Simulation summary

[r2SCANh] Sr2(VO)3(SeO3)5 (space group Pnma): volume per atom = 14.5 Å³/atom; vs experimental value: volume = 14.57 Å³/atom (293 K, diffraction)
[rev-vdW-DF2] LuCo3 (space group R-3m): spin contribution to the Lu magnetic moment = 0.15 μB, spin contribution to the Co magnetic moment = 1.48 μB
[MS2] orthorhombic potassium sulphate: unit-cell edge length a = 7.473 Å, lattice parameter b = 5.759 Å, c-axis lattice parameter = 10.073 Å; vs experimental value: a = 7.423, b = 5.722, c = 10 Å (50 K, diffraction, on the paper's own axes)
[BLYP] Be3Mn4Si3O12S (space group P-43n): unit-cell edge length a = 8.371 Å; vs experimental value: a = 8.236 Å (diffraction)
[optB86b-vdW] Nb2SnC MAX phase (space group P63/mmc): volume per atom = 15.8 Å³/atom
[r2SCAN+D4] C15 NbCo2 (space group Fd-3m): magnetic moment = 1.11 μB/atom
[vdW-DF2] 413 MAX phase AlTi4N3: volume per atom = 11.9 Å³/atom; vs experimental value: volume = 11.33 Å³/atom (diffraction)
[revPBE] Co2FeGa (space group Fm-3m): E_f = -0.22 eV atom⁻¹; vs experimental value: formation enthalpy = -103.2 kJ/mol (powder, 298 K, high-temperature direct synthesis calorimetry)
[G0W0 and the Wannier-Mott model, for the lowest exciton, which may be dark or indirect] gallium antimonide (GaSb), structure relaxed with r2SCAN+rVV10 (remark: with the binding by the Wannier–Mott model): computed E_g^opt = 0.92 eV; vs experimental value: band gap = 0.7 eV (sphalerite)
[RPA] scheelite calcium tungsten oxide, r2SCAN-optimized structure: cohesive energy E_coh = 6.09 eV atom⁻¹
[vdW-DF-cx] olivine-type Mg2GeSe4: volume per atom = 23.9 Å³/atom
[PBEsol] calcium metatantalate (CaTa2O6) (space group Pnma): volume per atom = 12.3 Å³/atom; vs experimental value: volume = 12.41 Å³/atom (diffraction)
[BLYP] manganese phosphorus triselenide (MnPSe3) (space group R-3) (remark: it relaxed far from the starting structure): spin contribution to the Mn magnetic moment = 4.26 μB; vs experimental value: ordered moment = 3.6 μB (for Mn, 1.5 K, neutron powder diffraction)
[rev-vdW-DF2] inverse spinel iron orthotitanate (space group Imma): E_f = -1.98 eV atom⁻¹; vs experimental value: Fe2TiO4 (Fd-3m): formation enthalpy = -1515 kJ/mol (298 K)
[vdW-DF2] K2CuIn3Se6 (space group C2/c): E_f = -0.79 eV atom⁻¹
[r2SCAN] Sc5Ge3 (space group P6_3/mcm): volume per atom = 20.2 Å³/atom
[BEEF-vdW] ScNi2 (space group Fd-3m): spin contribution to the Sc magnetic moment = 0.00 μB, spin contribution to the Ni magnetic moment = 0.00 μB
[HSE06+D3] D023 ZrAl3 (space group I4/mmm): E_f = -0.58 eV atom⁻¹; vs experimental value: formation enthalpy = -206 kJ/mol (at 298 K, by solution calorimetry)
[B3LYP] T′-Nd2CuO4 (space group I4/mmm), on the r2SCAN+U structure (remark: 4f levels left out): computed VBM–CBM gap = 2.22 eV
[vdW-DF-cx] Td-tungsten telluride: E_f = -0.08 eV atom⁻¹; vs experimental value: formation enthalpy = -38 kJ/mol (single crystal, 298.15 K, fluorine combustion calorimetry)
[LDA] niobium triselenide (NbSe3) (space group P2_1/m): c33 = 115 GPa, c44 = 35.8 GPa, c66 = 17.6 GPa
[optB88-vdW] C15 LuFe2 (space group Fd-3m): unit-cell edge length a = 7.092 Å; vs experimental value: a = 7.215 Å (MgCu2 type)
[rev-vdW-DF2] niobium pentaiodide (NbI5) (space group P-1): volume per atom = 37.9 Å³/atom; vs experimental value: volume = 37.95 Å³/atom (diffraction)
[HSEsol] 2H-tin(IV) sulfide (space group P-3m1): volume per atom = 23.7 Å³/atom